Formula  Space group  System  Theory  Remark  Result  observed
ThOsH6  R-3m  at 4 GPa  DFT-HSE06  -  calculated direct band gap 3.707 eV  -
tetragonal CdKNaTe₂  I-4m2, no. 119  -  DFT-PBEsol  -  bulk modulus B 19 GPa  -
tetragonal Al₂Fe₃Ga  P4/mmm, no. 123  -2.4% biaxial strain in the (001) plane  DFT-HSE06  -  density of states within about 0.2 eV of the Fermi energy 0.300 states/eV per atom; spin polarization P close to the Fermi level -43.27 %; largest atomic spin magnetic moment 2.702 μB; E_strained − E_unstrained 80.51 meV/atom; mean in-plane stress σ∥ (positive = tensile) -15.25 GPa  -
orthorhombic GeO₈PbSi₂  Immm, no. 71  -  WC  -  formation energy per atom -1.80 eV/atom  -
trigonal H₆IrNaPb  P3m1, no. 156  -  DFT-PBEsol  -  lowest Γ-point phonon frequency excluding acoustic modes (imaginary reported as negative) 63.10 cm-1; relative permittivity εr (electronic contribution, averaged over directions) 6.536; n_avg (long-wavelength limit, mean over directions) 2.557; double refraction (ne − no) -0.295  -
orthorhombic AgCu₃Ru₂  Amm2, no. 38  -  DFT-HSE06  -  density of states within about 0.2 eV of the Fermi energy 0.654 states/eV per atom  -
CuCN  P6mm  -  PBEsol+D3(BJ)  -  atomic volume 13.5 Å3/atom  -
cubic InIr₇  Fm-3m, no. 225  -  DFT-r2SCAN  -  atomic volume 14.7 Å3/atom  -
orthorhombic SeSn₂Te  Pmmn, no. 59  -  DFT-HSE06  -  density of states within about 0.2 eV of the Fermi energy 0.092 states/eV per atom  -
monoclinic Ca₂Cl₃N₃Sr₃Zn  Cm, no. 8  -  mBEEF  -  calculated bandgap 2.60 eV  -
orthorhombic Al₄As₄GaP  Imm2, no. 44  at 3 GPa  DFT-r2SCAN  -  unit-cell edge length a 3.939 Å; b-axis lattice constant 19.69 Å; c-axis lattice parameter 5.563 Å; volumetric mass density 3.913 g/cm3; average nearest-neighbor distance ⟨dNN⟩ 2.394 Å; shortest Ga–neighbor distance in the first coordination shell 2.371 Å  -
orthorhombic AlCuPt  Imm2, no. 44  -  DFT-PBEsol  without LO-TO splitting  maximum zone-center phonon frequency (no LO-TO splitting) 287 cm-1  -
trigonal BaIrO₆Rh  P312, no. 149  -  DFT-PBEsol  without LO-TO splitting  maximum zone-center phonon frequency (no LO-TO splitting) 679 cm-1  -
MnPtF6  R-3  +1% uniaxial strain along [11-20]  PET-OMat-S (machine-learned potential)  -  atomic volume 14.5 Å3/atom  unstrained MnPtF6 (R-3): volume = 13.30 Å³/atom (diffraction)
cubic BaLaPt₄  F-43m, no. 216  on the lattice of CaLaPt4  DFT-HSE06  -  calculated bandgap 0.00 eV  -
orthorhombic NbO₄Tl  Pnc2, no. 30  -  DD-RSH-CAM  -  calculated bandgap 4.10 eV  -